DFT results

## Na2Sr2Cd15 (R-3m)
r2SCAN results
atomic volume: 24 Å³/atom

## LaF3 (P63/mmc)
HSE06+D3 results
atomic volume: 13 Å³/atom
experiment: volume 13.70 Å³/atom (diffraction)

## ScMg2Sn (I4/mmm)
r²SCAN+rVV10 results
atomic volume: 23 Å³/atom

## perovskite CdHfO3
r2SCAN results
atomic volume: 12 Å³/atom

## CoTa6C3S6 (C2/m)
r2SCAN results
atomic volume: 15 Å³/atom

## 2H-TaTe2 (P6_3/mmc)
rev-vdW-DF2 results
atomic volume: 27 Å³/atom
experiment: TaTe2 (C2/m): volume 26.32 Å³/atom (diffraction)

## Bi4Si3O12 (I-43d)
r2SCAN results
atomic volume: 14 Å³/atom
experiment: volume 14.38 Å³/atom (diffraction)

## G-phase V6Ni16Si7
r2SCAN results
atomic volume: 11 Å³/atom

## CsCuCdS2 (Cmme)
HSE06 results
atomic volume: 28 Å³/atom

## Ca7Tl2AlO2 (Amm2)
vdW-DF-cx results
atomic volume: 23 Å³/atom

## NaAlTe2 (I4/mcm)
r²SCAN+rVV10 results
atomic volume: 29 Å³/atom

## NiBe4Al (F-43m)
r2SCAN results
atomic volume: 9 Å³/atom

## lacunar spinel AlMo4S8 (F-43m)
r2SCAN results
atomic volume: 18 Å³/atom
experiment: volume 17.65 Å³/atom (diffraction)

## Na3CdIn (P2_1/m)
r2SCAN results
atomic volume: 26 Å³/atom

## LuGaN2 (Pna2_1)
HSE06 results
atomic volume: 14 Å³/atom

## Ag2HgSnTeSe3 (P1)
r2SCAN results
atomic volume: 30 Å³/atom